Compound & Space group & Functional & Volume per atom [Å3/atom] & observed \\
\hline
RaBa(O2)2 & P21/m & r2SCAN+rVV10 & 17.1 & - \\
Ni13Ir8B8 & Fm-3m & r²SCAN & 10.4 & - \\
InAl3Sb4 & Pmn21 & r²SCAN & 30.7 & - \\
vaterite-type yttrium borate & C2/c & r²SCAN & 10.9 & YBO3 (Cmcm): volume = 10.89 Å³/atom (diffraction) \\
AgIn7V7O28(ClO4) & P1 & r2SCANh & 13.7 & - \\
PrClF2 & P21/m & r²SCAN & 18.3 & - \\
Hf2Ni3Pd3 & P63/mmc & r²SCAN & 14.3 & - \\
RbInGa2F8 & Pmmn & r2SCAN+rVV10 & 14.4 & - \\
Ta4RePt2 & P4/nmm & r²SCAN & 16.8 & - \\
CaCN2 & R-3m & r²SCAN & 14.5 & volume = 14.54 Å³/atom (diffraction) \\
tantalum carbide (TaC) & P63/mmc & PBEsol & 11.5 & TaC (Fm-3m): volume = 11.04 Å³/atom (diffraction) \\
scheelite-type PbWO4 & I41/a & r²SCAN & 15.1 & volume = 14.87 Å³/atom (1 K, diffraction) \\